Simulation summary

Task: estimate the DFT (PBEsol) result for BaAl₂Ge₂O₈ (P-3, No. 147).
Answer: shear modulus (VRH average) 30.82 GPa, E_Hill 82.21 GPa, elastic modulus C11 142.6 GPa, elastic modulus C12 72.20 GPa and elastic modulus C13 53.23 GPa

Q: What does PET-OMat-S (machine-learned potential) give for Ag2CuAl (Imm2)?
A: The volume is 15.5 Å3/atom.

Q: What does PET-OMat-S (machine-learned potential) give for Sc₂ZrIn intermetallic (Pmmm, No. 47)?
A: The volume is 23.2 Å3/atom.

Q: What does DFT (r2SCAN) give for the lanthanum oxide La₂O₃ (Pnma, No. 62)?
A: The static dielectric constant is 38.3.
When La2O3 (hexagonal, P-3m1) is measured, the static permittivity is 30.

Q: What does DFT (r2SCAN) give for TiWInC (P63mc)?
A: The ρ is 10.20 g/cm^3, the average distance from each atom to its closest neighbor is 2.326 Å, the a-axis length is 3.094 Å, the c-axis lattice parameter is 14.08 Å and the average distance from the W site to its 3 nearest neighbors is 2.129 Å.

Task: estimate the evGW0@PBEsol result for the cadmium tin zinc telluride CdSnZn₂Te₄ (I-4, No. 82).
Answer: calculated direct band gap 1.859 eV

Q: What does hybrid DFT (HSE06) give for GaAl2P3 (P3m1) (at 8 GPa)?
A: The calculated direct band gap is 3.438 eV.

Task: estimate the r²SCAN+D3(BJ) result for InGa₂PAs₂ (I-4m2, No. 119).
Answer: effective mass of electrons 0.06 m₀

Q: What does rVV10 give for ZrMoSe₂Te₂ (P3m1, No. 156)?
A: The N(E) within ~0.2 eV of EF is 0.411 states/eV per atom, the shear modulus (VRH average) is 22.25 GPa, the E_Hill is 55.39 GPa, the elastic modulus C11 is 86.15 GPa, the elastic modulus C12 is 19.64 GPa and the elastic modulus C13 is 19.53 GPa.

Q: What does hybrid DFT (HSE06) give for the tungsten niobium carbide W₃NbC₄ (P-6m2, No. 187) (remark: doubtful: it includes the strain energy of another functional's geometry)?
A: The heat of formation is -0.21 eV atom⁻¹.

Task: estimate the CHGNet 0.3.0 (machine-learned potential) result for NbSnO4 (P213).
Answer: polycrystalline longitudinal elastic wave velocity vl 3.010 km s⁻¹, aggregate shear-wave velocity VS 1.823 km s⁻¹ and Debye temperature from elastic wave velocities 230.9 K

Q: What does DFT (r2SCAN) give for the gallium selenide Ga₂Se₃ (I4₁md, No. 109)?
A: The lowest optical phonon frequency at Γ (imaginary shown as negative) is 49.15 cm⁻¹, the one-third of the trace of the high-frequency dielectric tensor is 5.471, the directionally averaged long-wavelength refractive index is 2.339 and the birefringence Δn (ne − no) is -0.069.
Experimentally, Ga2Se3 (F-43m) has a refractive index of 2.7 (Wemple-DiDomenico fit to the index from reflectance below the gap). Experimentally, Ga2Se3 (phase not stated) has an electronic permittivity of 8.9.

Task: estimate the DFT (PBEsol) result for the zinc lead tin sulfide Zn₂Pb₂SnS₅ (R3m, No. 160).
Answer: volume 21.2 Å3/atom

Q: What does PBEsol+D3(BJ) give for Ca₃BPO₃ (P6₃/mmc, No. 194)?
A: The heat of formation is -2.61 eV atom⁻¹.

Q: What does AM05 give for LaCu₄In₂ intermetallic (I4/mmm, No. 139) (in the unit cell of LaPd₄In₂)?
A: The calculated band gap Eg is 0.00 eV.

Q: What does DFT (PBEsol) give for Ni₃InSn₂ intermetallic (R32, No. 155) (remark: doubtful)?
A: The ΔE_mix vs. P63/mmc NiSn and P63/mmc NiIn is -7.680 meV/atom.